Computed values

[HSE06] SnSe2O6 (P21/c): mean atomic volume = 15.4 Å3/atom
[SOGGA] rhombohedral Ru2CoAl4 (R-3m, rhombohedral), +1% uniaxial strain along [11-20]: calculated band gap Eg = 0.00 eV
[r2SCAN+D4] orthorhombic ordered K0.75Rb0.25F (Cmmm, orthorhombic): formation energy = -2.92 eV atom⁻¹
[SCAN+rVV10] hexagonal ZrAuGa (P6_3/mmc, hexagonal): mean atomic volume = 17.7 Å3/atom
[r²SCAN] W2Mo2Si7Ge (I4mm), at 4.5 GPa: min. optical phonon freq. at Γ (imag. as negative) = 159.3 cm⁻¹
[r²SCAN] cubic Hf3Rh (Fm-3m, cubic): formation energy = -0.17 eV atom⁻¹
[PBEsol] cubic CaZrZnGa (F-43m, cubic) (remark: doubtful: two programs disagree under PBEsol): EPC constant λ = 0.758
[vdW-DF-cx] tetragonal Ag2ZnGeTe4 (I-4, tetragonal): min. optical phonon freq. at Γ (imag. as negative) = 29.15 cm⁻¹
[vdW-DF-cx] monoclinic AgZn4 (C2/m, monoclinic): mean atomic volume = 14.2 Å3/atom
[GFN1-xTB (tight binding)] orthorhombic Al3PAs2 (Imm2, orthorhombic), at 4 GPa: mean atomic volume = 20.4 Å3/atom
[PBEsol] KNbO3 (Amm2), -2.4% biaxial strain in the (001) plane: low-frequency dielectric constant = 34.5 [observed: unstrained KNbO3 (perovskite, Amm2): static permittivity 700 (298 K)]
[HSE06] monoclinic CaBiSe3 (C2/m, monoclinic), on the lattice of BaBiSe3 (remark: without LO-TO splitting): ω_max(Γ) = 235 cm⁻¹
[r²SCAN] cubic Cs2GeCl6 (cesium hexachlorogermanate) (Fm-3m, cubic): average high-frequency dielectric constant = 2.755, isotropically averaged refractive index n(λ → ∞) = 1.660, birefringence (ne − no) = 0.000 [observed: refractive index 1.68 (I1_1, at 589 nm)]
[r²SCAN] MoCu (Amm2), on the lattice of MoAg: DOS near EF (about ±0.2 eV) = 0.692 states/eV per atom
[PBEsol] tetragonal perovskite PTO: mean atomic volume = 12.7 Å3/atom [observed: volume 12.68 Å³/atom (298 K, diffraction)]
[PBEsol] RbGaSbH (P3m1): CBM effective mass = 0.06 m₀